Calculated properties

We ran rev-vdW-DF2 on a sheet of monoclinic Hf₃SSe₃Te₂ [Cm] (2 ML) (remark: doubtful) and found that its ionization potential is 5.1 eV. We ran DFT-LDA on a neutral arsenic-on-indium antisite defect in CuPt-ordered In₀.₅Ga₀.₅As [R3m] (28-atom cell, μi = μi(pure element)) (remark: doubtful: it includes the strain energy of another functional's geometry) and found that its ΔEf is 1.6 eV. We ran DFT (PBE) on orthorhombic Ag₃Sb [Pmmn] and found that its average DOS within approximately ±0.2 eV of the Fermi level is 0.252 states/eV per atom. We ran DFT (PBE) on a (0001)-oriented hexagonal NaMo₃Se₃ surface [P6₃/m] (4.5 Å thick film) and found that its ionization potential is 4.3 eV. Experiment gives W2C (Pbcn) a = 4.719, b = 6.017, c = 5.181 Å (single crystal, single-crystal X-ray diffraction, on the paper's own axes). We ran DFT (PBEsol) on orthorhombic tungsten semicarbide [Pbcn] and found that its unit-cell parameter a is 4.716 Å, its b-axis lattice constant is 6.040 Å and its c is 5.181 Å. We ran SevenNet-l3i5+D3(BJ) (machine-learned potential) on a sheet of Sb₃InGa₂Se₆Te₃ (remark: doubtful: the cell and its end members may not have kept one structure) and found that its alloy formation energy referenced to the corresponding SbGaSe₂Te and SbInSe₂Te sheets is -2.165 meV atom⁻¹. In the lab, HgS (phase not stated) shows an ionisation energy of 5.9 eV (photoelectric threshold). We ran DFT (PBEsol) on a (101̄0)-oriented wurtzite mercuric sulfide surface [P6₃mc] (10.8 Å thick film) and found that its ionization potential is 5.5 eV. When hexagonal HfTaN₂ [P6̄m2] is calculated with DFT (PBE), the bulk modulus B is 293 GPa. We ran DFT (r2SCAN) on a (100)-oriented orthorhombic BiSbSe₃ surface [Pnma] (5.8 Å thick film) (remark: doubtful: it includes the strain energy of another functional's geometry) and found that its surface energy per unit area is 0.1 J m-2. We ran r2SCAN+D3(BJ) on I substituting for Se (site 2 of 3) in Pt2Se3Te [P3m1] (8.33% I) and found that its average DOS within approximately ±0.4 eV of the Fermi level is 0.362 states/eV per atom. When a (100)-oriented orthorhombic ordered Ga₀.₆Al₀.₄As surface [Imm2] (6.1 Å thick film) is calculated with DFT (PBE), the surface energy per unit area is 0.7 J m-2. When tetragonal Na₄MgTe₂Cl₂ [I4/mmm] is calculated with DFT (PBE), the elastic tensor component C13 is 16.01 GPa, the elastic tensor component C33 is 28.85 GPa, the elastic tensor component C44 is 11.80 GPa, the Poisson's ratio νH in the Hill approximation is 0.277, the isotropic aggregate VP is 3.702 km s⁻¹ and the speed of sound (shear waves, polycrystal) is 2.058 km s⁻¹. We ran DFT (PBE) on a (001) film of palladium (thickness ≈ 10 Å) and found that its average DOS within approximately ±0.2 eV of the Fermi level is 2.012 states/eV per atom. When calcite-type AlBO3 [R-3c] is calculated with DFT (PBEsol), the ω_max(Γ) of the simulation cell is 1251 cm^-1. When a neutral O vacancy (next to 1 Ge) in Hf2GeSiO8 [C2] (24-atom cell, from the pure elements) is calculated with DFT (PBE) (remark: doubtful: it relaxed to a cell whose proportions differ from the given one's by over 8%), the ΔEf is 3.8 eV. We ran DFT (PBEsol) on the (001) surface of AgReO4 [I41/a] (11.6 Å film) and found that its computed bandgap is 1.8 eV. When a neutral carbon vacancy (6-fold site) in rhombohedral aluminium carbide (49-atom supercell, C-rich conditions) is calculated with WC (remark: doubtful: it includes the strain energy of another functional's geometry), the ΔEf is 3.0 eV. When a (100)-oriented tetragonal CaPd₂Ge₂ surface [I4/mmm] (4.3 Å thick film) is calculated with DFT-LDA, the electron work function is 4.3 eV. We ran DFT (r2SCAN) on a neutral Pa interstitial in Pa3Sb4 [I-43d] (28-atom cell) and found that its maximum atomic displacement in the host lattice is 0.353 Å. When a (001)-oriented rocksalt magnesium sulphide surface (15.7 Å thick film) is calculated with DFT (PBE), the E_vac − E_CBM is 2.7 eV. When a (100)-oriented tetragonal VMoC surface [I4̄m2] (4.2 Å thick film) is calculated with DFT (PBEsol), the electron work function is 4.3 eV. Experimentally, the (100) surface of Ga2O3 (C2/m) has an electron affinity of 4 eV (single crystal, (100) face, photoemission spectroscopy). We ran DFT (PBE) on the (100) surface of beta-Ga2O3 [C2/m] (6.1 Å film) and found that its E_vac − E_CBM is 5.0 eV. When a neutral tungsten vacancy (6-fold site) in monoclinic W₂As₃ [C2/m] (supercell of 30 atoms) is calculated with DFT (PBEsol), the mean outward displacement of first-shell atoms from the defect site is -0.056 Å and the maximum atomic displacement in the host lattice is 0.137 Å. We ran DFT (PBEsol) on a sheet of tin(IV) sulfide and found that its ionization potential is 6.8 eV. We ran DFT (PBEsol) on a neutral bromine vacancy in tetragonal RbKBrI [P4/mmm] (supercell of 32 atoms) (remark: doubtful: the moment doesn't fit the electron count, so bands are partly filled on this k-mesh) and found that its net spin magnetic moment per cell is 0.750 μ_B and its maximum atom-resolved spin moment is 0.152 μ_B. When triclinic GeCSi₄ [P1̄] is calculated with PET-OMAD-S (machine-learned potential), the formation enthalpy is 0.1 eV/atom. Measurements on LiFe6Ge4 (R-3m) find a volume of 13.13 Å³/atom (diffraction). When rhombohedral LiFe₆Ge₄ [R3̄m] is calculated with DFT (PBEsol) (remark: not the ground state), the V/N is 12 Å^3/atom. We ran DFT (PBE) on silicon substituting for gallium in rhombohedral InGaAl₂O₆ [R3] (1/4 substitution) and found that its unit-cell parameter a is 5.069 Å, its c is 13.63 Å, its average of the 6 shortest interatomic distances from the doping site is 1.838 Å and its atomic volume change ΔΩ/Ω0 is -0.171 %. When monoclinic Ta₄NbMoC₆ [Cm] is calculated with DFT-LDA, the V/N is 11 Å^3/atom. When a (001)-oriented rutile magnesium fluoride surface (7.5 Å thick film) is calculated with HSE06@PBE, the E_vac − E_CBM is 1.5 eV. When tetragonal LiSr₂CoN₂ [P4₂/mnm] is calculated with AM05+U, the maximum atom-resolved spin moment is 1.812 μ_B. We ran r2SCAN+D3(BJ) on a neutral selenium vacancy in 2H-niobium diselenide [P6₃/mmc] (supercell of 24 atoms) (remark: doubtful) and found that its average DOS within approximately ±0.4 eV of the Fermi level is 0.497 states/eV per atom.